{"compound": "rhombohedral ordered Sn0.375Si0.625", "space_group": "R3m", "method": "GFN1-xTB (tight binding)", "mean atomic volume [Å³/atom]": 25.7}
{"compound": "tetragonal Pb2ZrTiO6", "space_group": "I4mm", "method": "DFT-PBE", "mean atomic volume [Å³/atom]": 14.0}
{"compound": "orthorhombic NbCr2Si6", "space_group": "C222", "system": "(001) biaxial strain, ε = -2%", "method": "PET-MAD-S 1.6 (machine-learned potential)", "mean atomic volume [Å³/atom]": 12.3}
{"compound": "trigonal Ta3Mo2CrN6", "space_group": "P3m1", "method": "MACE-MPA-0 (machine-learned potential)", "mean atomic volume [Å³/atom]": 10.3}
{"compound": "trigonal Ti2NbN3", "space_group": "P-3m1", "system": "-0.75% strain applied along the [0001] axis", "method": "BLYP", "mean atomic volume [Å³/atom]": 10.3}
{"compound": "trigonal ordered Ga0.75Al0.25N", "space_group": "P3m1", "method": "PBE+D3", "mean atomic volume [Å³/atom]": 11.4}
{"compound": "orthorhombic SiO2", "space_group": "Pccn", "system": "(100) biaxial strain, ε = -0.8%", "method": "DFT-PBEsol", "mean atomic volume [Å³/atom]": 13.7, "experiment": "unstrained SiO2 (P3121): volume = 12.58 Å³/atom (diffraction)"}
{"compound": "trigonal SrZn2Si2", "space_group": "P-3m1", "method": "optB86b-vdW", "mean atomic volume [Å³/atom]": 21.7}
{"compound": "trigonal Si3P4", "space_group": "P31c", "method": "PET-OMat-S (machine-learned potential)", "mean atomic volume [Å³/atom]": 20.6}
{"compound": "Au", "space_group": "Im-3m", "method": "RPBE", "mean atomic volume [Å³/atom]": 18.7, "experiment": "Au (Fm-3m): volume = 16.88 Å³/atom (293 K, diffraction)"}
{"compound": "B2 CoGa", "space_group": "Pm-3m", "system": "+3% biaxial strain in the (110) plane", "method": "DFT-PBE", "mean atomic volume [Å³/atom]": 12.4, "experiment": "unstrained CoGa (Pm-3m): volume = 11.98 Å³/atom (diffraction)"}
{"compound": "Sn5Si7", "space_group": "Cm", "system": "-1% biaxial strain in the (001) plane", "method": "DFT-r2SCAN", "mean atomic volume [Å³/atom]": 25.4}